Simulation summary

Task: estimate the r2SCAN meta-GGA result for F$_7$OPS (P1, no. 1).
Answer: volume 16 Å3/atom

Task: estimate the r²SCANh result for Ac$_3$NaS$_7$Sn (P6$_3$, no. 173).
Answer: volume 26 Å3/atom

Q: What does r²SCAN+U+rVV10 give for AgCl$_6$MoPd (C2/m, no. 12)?
A: The volume is 23 Å3/atom.

Task: estimate the DFT (PBE) result for B$_4$TaV$_2$ (Immm, no. 71).
Answer: volume 9 Å3/atom

Task: estimate the r2SCAN meta-GGA result for CrMgN$_2$ (P6$_3$/mmc, no. 194).
Answer: volume 9 Å3/atom

Task: estimate the r²SCAN+rVV10 result for BaLiP (P6$_3$/mmc, no. 194).
Answer: volume 25 Å3/atom

Q: What does r2SCAN meta-GGA give for Fe4BeP (P-3m1)?
A: The volume is 11 Å3/atom.

Q: What does r2SCAN meta-GGA give for pyrite-type ZnSe2 (Pa-3)?
A: The volume is 21 Å3/atom.

Q: What does r²SCAN+U give for CuMn2F6 (Cmc21)?
A: The volume is 13 Å3/atom.

Task: estimate the DFT (PBE) result for CoFePt (Imm2, no. 44).
Answer: volume 13 Å3/atom

Task: estimate the DFT (PBE) result for FeNi (Pm$\bar{3}$m, no. 221).
Answer: volume 12 Å3/atom
When FeNi (P4/mmm) is measured, the volume is 11.49 Å³/atom (diffraction).

Task: estimate the r2SCAN meta-GGA result for GaTa4Se8 (F-43m).
Answer: volume 22 Å3/atom
In the lab, it shows a volume of 21.37 Å³/atom (293 K, diffraction).